{"compound": "BaMn2Ge2 (barium manganese germanide)", "space_group": "I4/mmm", "method": "SOGGA", "electronic DOS in a window of about ±0.2 eV centered on the Fermi energy [states/eV per atom]": 0.610, "spin polarization near E_F [%]": -47.30, "largest single-site spin moment (m_max) [Bohr magnetons]": 2.290, "observed": "ordered moment 3.66 μB (for Mn, 2 K, neutron powder diffraction)"}